Task: estimate the HISS result for A15 Cr<sub>3</sub>Rh (space group Pm-3n) (-1% (001) biaxial strain).
Answer: theoretical band gap 0.00 eV
Measurements on unstrained Cr3Rh (A15, Pm-3n) find a band gap of 0 eV (a metal, no gap).

Task: estimate the MACE-MPA-0 (machine-learned potential) result for Ni3Si (space group Pm-3m).
Answer: volume 10.8 Å³ per atom

Q: What does PET-OMat-S (machine-learned potential) give for Au<sub>2</sub>FeGeSe<sub>4</sub> (space group Pmn2<sub>1</sub>) (remark: not the ground state; doubtful: it relaxed to a cell whose proportions differ from the given one's by over 8%)?
A: The lowest optical phonon at the zone centre (negative if imaginary) is 24.42 cm⁻¹.

Q: What does HSE06 hybrid DFT give for Hf<sub>2</sub>TiVO<sub>8</sub> (space group Immm)?
A: The magnetic moment is 0.08 μB per atom.

Q: What does HSE06 hybrid DFT give for In<sub>4</sub>Ga<sub>2</sub>Sb<sub>3</sub>As<sub>3</sub> (space group P-4m2)?
A: The theoretical band gap is 0.16 eV.

Q: What does r2SCAN+rVV10 give for C<sub>18</sub>H<sub>18</sub>Cl<sub>2</sub>N<sub>2</sub>O<sub>2</sub> (space group P-1) (-2% (010) biaxial strain)?
A: The volume is 9.4 Å³ per atom.
When unstrained C18H18Cl2N2O2 (P-1) is measured, the volume is 10.47 Å³/atom (295 K, diffraction).

Q: What does r2SCAN meta-GGA give for Ta4B3P (space group R-3m)?
A: The formation energy is -0.70 eV per atom.

Q: What does rVV10 give for C<sub>6</sub>H<sub>10</sub>O<sub>6</sub> (space group C2) (at a pressure of 2 GPa) (remark: doubtful)?
A: The electron effective mass is 6.78 electron masses.

Q: What does LAK give for Sr<sub>2</sub>MnNbO<sub>6</sub> (space group Fm-3m) (input cell with Fm-3m symmetry)?
A: The magnetic moment is 0.40 μB per atom.

Task: estimate the DFT (PBEsol) result for Mg2Hg2S3Te (space group R3m).
Answer: elastic constant C44 11.36 GPa, Poisson's ratio (Hill average) 0.374, longitudinal speed of sound in a polycrystal 3.643 km/s, transverse speed of sound in a polycrystal 1.635 km/s and elastic Debye temperature 184.3 K

Q: What does r2SCAN-L give for AgZn<sub>2</sub>GaS<sub>4</sub> (space group Ama2)?
A: The electron effective mass is 0.17 electron masses.

Q: What does r2SCAN meta-GGA give for Ru2PtNiAl4 (space group P4mm)?
A: The volume is 13.2 Å³ per atom.

Task: estimate the SevenNet-l3i5 (machine-learned potential) result for ordered Sn<sub>0.5</sub>Si<sub>0.125</sub>Ge<sub>0.375</sub> (space group Pmm2).
Answer: formation energy 0.05 eV per atom

Q: What does DFT (PBEsol) give for Ba<sub>3</sub>SrAu<sub>2</sub>O (space group C2/m)?
A: The volume is 30.6 Å³ per atom.

Task: estimate the DFT-LDA result for Mg4Sc5Ni (space group P4/mmm).
Answer: lowest optical phonon at the zone centre (negative if imaginary) 61.40 cm⁻¹

Task: estimate the MACE-MPA-0+D3(BJ) (machine-learned potential) result for InAl2As3 (space group Cc).
Answer: elastic Debye temperature 292.6 K

Q: What does HSE06 hybrid DFT give for MgZrO3 (space group Amm2)?
A: The theoretical band gap is 3.52 eV.

Q: What does HISS give for MnCo<sub>3</sub> (space group P6<sub>3</sub>/mmc)?
A: The density of states within about 0.2 eV of the Fermi level is 0.172 states/eV per atom, the spin polarisation near the Fermi level is 41.86 % and the largest spin moment on one atom is 4.153 μB.
Experimentally, Co0.75Mn0.25 (alloy, Fm-3m) has an ordered moment of 0.6 μB (for Co, average moment).

Task: estimate the r2SCAN meta-GGA result for Ti<sub>2</sub>TaMoC<sub>3</sub> (space group P-1) (+0.5% (010) biaxial strain).
Answer: lattice constant a 5.355 Å, lattice constant b 6.148 Å, lattice constant c 6.186 Å, density 8.193 g/cm³, mean distance to the nearest neighbour 2.109 Å and shortest distance from C to its first shell of neighbours 2.092 Å

Q: What does rSCAN give for RbHg2AlTe4 (space group I222)?
A: The hole mass (harmonic mean over directions) is 0.972 m_e.

Task: estimate the HSE06 hybrid DFT result for PdAl<sub>2</sub> (space group Fm-3m) (-0.5% (110) biaxial strain).
Answer: volume 17.0 Å³ per atom

Task: estimate the PBEsol0 result for MgPb<sub>2</sub>ZnS<sub>4</sub> (space group I-4) (remark: doubtful: the cell's symmetry or starting geometry may have kept it from a lower structure).
Answer: theoretical smallest direct gap 3.058 eV

Task: estimate the r2SCAN meta-GGA result for TiTa<sub>7</sub> (space group P4/mmm) (+1% [001] uniaxial strain).
Answer: mean transverse strain -0.377 %

Q: What does BLYP give for PtNi<sub>4</sub> (space group I4/m) (+0.8% (001) biaxial strain)?
A: The density of states within about 0.2 eV of the Fermi level is 1.479 states/eV per atom, the spin polarisation near the Fermi level is -74.47 % and the largest spin moment on one atom is 0.644 μB.

Q: What does MACE-MPA-0 (machine-learned potential) give for TaV<sub>8</sub>Mo (space group C2/m)?
A: The formation energy is -0.01 eV per atom.

Task: estimate the PET-MAD-S 1.6 (machine-learned potential) result for ordered InSe<sub>0.5</sub>S<sub>0.5</sub> (space group P2/m) (remark: doubtful: it relaxed to a cell whose proportions differ from the given one's by over 8%).
Answer: bulk modulus 30 GPa

Q: What does PET-MAD-S 1.6 (machine-learned potential) give for Cu<sub>3</sub>Al<sub>3</sub>SiSe<sub>8</sub> (space group P-4)?
A: The lowest optical phonon at the zone centre (negative if imaginary) is 55.45 cm⁻¹.

Task: estimate the SevenNet-0 (machine-learned potential) result for Rh3CoCu6Al2 (space group Cm).
Answer: volume 12.8 Å³ per atom

Task: estimate the PET-OMAD-S (machine-learned potential) result for GaTeS (space group P21/c).
Answer: bulk modulus 42 GPa

Q: What does PBEsol+DMFT give for NbMnNi2 (space group I4/mmm) (on the lattice of MoMnNi2)?
A: The largest lasting moment of a d shell in the paramagnet is 1.911 μB and the largest instantaneous moment of a d shell is 2.609 μB.

Task: estimate the MS1 result for Fe<sub>3</sub>Ni (space group P2/m) (-1% [100] uniaxial strain).
Answer: theoretical band gap 0.00 eV

Task: estimate the PBEsol+D3(BJ) result for Al<sub>3</sub>B<sub>3</sub>N<sub>5</sub>Sb (space group Cm).
Answer: density of states within about 0.4 eV of the Fermi level 0.161 states/eV per atom